zincblende SiGe(110) slab [F-43m], hydrogen-terminated film, 9.8 Å thick by r2SCAN → ionization potential (IP) 4.65 eV
InAl2GaSe6 [Cm], sheet, 1 layer by LDA (remark: doubtful) → ionization potential (IP) 5.80 eV
HfSSe [P3m1], nanosheet, 1 monolayer by LDA (remark: doubtful) → ionization potential (IP) 5.90 eV
ZnGeBr6 [R3], sheet, 2 layers by HSE06@PBE → ionization potential (IP) 7.74 eV
Ga3PAsSb(11-20) slab [P3m1], 6.1 Å thick film by PBE+D3(BJ) → ionization potential (IP) 4.90 eV
In3Se2S, sheet by PBE (remark: doubtful) → ionization potential (IP) 5.99 eV
HfZrC2(10-10) slab [R-3m], 3.8 Å thick film by PBEsol → ionization potential (IP) 3.63 eV
SnSSe [P21/m], sheet, 2 layers by HSE03 → ionization potential (IP) 6.46 eV
In2S3(0001) slab [R-3c], 5.9 Å thick film by PBE → ionization potential (IP) 5.88 eV
MgS [P63mc], (10-10) surface, 7.0 Å film by PBE → ionization potential (IP) 6.62 eV
Ba5P4(001) slab [Pnma], 8.4 Å thick film by HSE06 → ionization potential (IP) 2.45 eV
Sc2O3 [R-3c], (0001) surface, 9.6 Å film by PBE → ionization potential (IP) 8.03 eV
In3AsSb2 [P3m1], (11-20) surface, 4.5 Å film by LDA → ionization potential (IP) 5.02 eV
tetragonal AgI, nanosheet, 2-layer slab by PBE+D4 → ionization potential (IP) 5.49 eV
Mg2BrCl3 [C2/m], sheet, 1 layer by PBEsol+D3 → ionization potential (IP) 7.86 eV
orthorhombic SnSe [Pnma], nanosheet, 3-layer slab by PBE → ionization potential (IP) 4.36 eV; vs measured: SnSe (orthorhombic (GeS-type, Pnma)): ionisation energy 4.92 eV ((100) face, XPS secondary cut-off)
Ge2TeSe(11-20) slab [R3m], 10.1 Å thick film by PBE → ionization potential (IP) 4.87 eV
WS2, neutral S on the W site in a sheet, 36 atoms/cell by LDA → ionization potential (IP) 5.50 eV
C(10-11) slab [R-3], hydrogen-terminated film, 13.4 Å thick by vdW-DF-cx → ionization potential (IP) 4.03 eV
Ge3Sn(11-20) slab [R3m], hydrogen-terminated film, 8.5 Å thick by optB86b-vdW → ionization potential (IP) 4.63 eV
SnGeBi2Sb2Te8, sheet by PBE (remark: doubtful) → ionization potential (IP) 4.48 eV
BiPO4(001) slab [Cmcm], 3.6 Å thick film by HSE06@PBE → ionization potential (IP) 8.13 eV
r-BN [R3m], nanosheet, 2-layer slab by rSCAN (remark: doubtful) → ionization potential (IP) 6.04 eV
TlAlBr4 [C2/m], nanosheet, 1 monolayer by PBE0@PBE → ionization potential (IP) 7.32 eV